CHGNet 0.3.0 (machine-learned potential) predicts that Ba$_{3}$PbO [No. 221] (on the lattice of Sr3PbO) has a bulk modulus of 68 GPa. r²SCAN+D3(BJ) gives LiBGeO4 [I-4] (+1.2% biaxial strain in the (001) plane) an energy relative to the unstrained cell of 1.223 meV/atom and a mean in-plane stress, positive in tension of 1.658 GPa. PBE predicts that LaGe2TaO8 [I-4m2] has a density of 6.312 g/cm³, a mean distance to the nearest neighbour of 1.860 Å, a lattice constant a of 7.045 Å, a lattice constant c of 6.288 Å and a mean distance from the Ge site to its 4 nearest neighbours of 1.782 Å. PBE predicts that copper iron tin selenide [No. 42] (-1.6% biaxial strain in the (100) plane) has a density of states within about 0.4 eV of the Fermi level of 0.411 states/eV per atom, a largest spin moment on one atom of 3.091 μB, an energy relative to the unstrained cell of 3.698 meV/atom and a mean in-plane stress, positive in tension of -1.560 GPa. PBEsol predicts that Li$_{2}$Ce [No. 227] has a calculated band gap of 0.0 eV. PBEsol gives InAlPSb [Pmm2] a calculated band gap of 0.3 eV. PBEsol gives potassium niobium oxide [No. 221] (-1.2% uniaxial strain along [111]) a lowest optical phonon at the zone centre (negative if imaginary) of -182.9 cm⁻¹, a mean electronic relative permittivity of 6.461, a long-wavelength refractive index (mean over directions) of 2.542 and a birefringence (extraordinary less ordinary index) of -0.006. In experiments on unstrained KNbO3 (Amm2), the refractive index is 2.21 (single crystal). In experiments on unstrained KNbO3 (Pm-3m), the electronic permittivity is 4.69. In experiments on unstrained KNbO3 (orthorhombic, Amm2), the size of the birefringence is 0.1323 (single crystal, at 1064 nm). HSE06@PBE predicts that LN [No. 33] (+2.4% biaxial strain in the (001) plane, other dimensions held) has a calculated smallest direct gap of 4.949 eV. Experiment gives unstrained LiNbO3 (R3c) a smallest direct gap of 3.8 eV (single crystal, optical absorption). PBE+D3(BJ) gives GaSbSTe2 [R3m] a density of 6.223 g/cm³, a mean distance to the nearest neighbour of 2.774 Å, a lattice constant a of 3.931 Å, a lattice constant c of 28.64 Å and a mean distance from the Ga site to its 3 nearest neighbours of 2.515 Å. PBEsol gives B$_{2}$NAs [No. 160] a volume of 10 Å³/atom. PBE gives HfSi$_{3}$C$_{4}$ [No. 156] (at 1.5 GPa) a volume of 12 Å³/atom. r²SCAN predicts that rock-salt muriate of potash (at 1 GPa) has a lattice constant a of 6.193 Å, a density of 2.084 g/cm³, a mean distance to the nearest neighbour of 3.097 Å, a shortest distance from Cl to its first shell of neighbours of 3.097 Å, a longest distance from Cl to its first shell of neighbours of 3.097 Å and a change in volume of -4.488 %. Experimentally, KCl (Fm-3m) at ambient pressure has a density of 1.99 g/cm³ (300 K). Experimentally, KCl (face-centered cubic, Fm-3m) at ambient pressure has a = 6.29 Å (powder). PBEsol gives RuPtNi$_{4}$Si$_{6}$ [No. 121] a volume of 13 Å³/atom. PBEsol gives HfSiC2 [P63mc] (+1.6% biaxial strain in the (0001) plane, other dimensions held) a lowest optical phonon at the zone centre (negative if imaginary) of 52.82 cm⁻¹. PBE predicts that dilithium metasilicate [No. 36] has a calculated smallest direct gap of 5.638 eV. PBEsol gives HfSnSi$_{2}$O$_{8}$ [No. 47] a calculated band gap of 1.9 eV.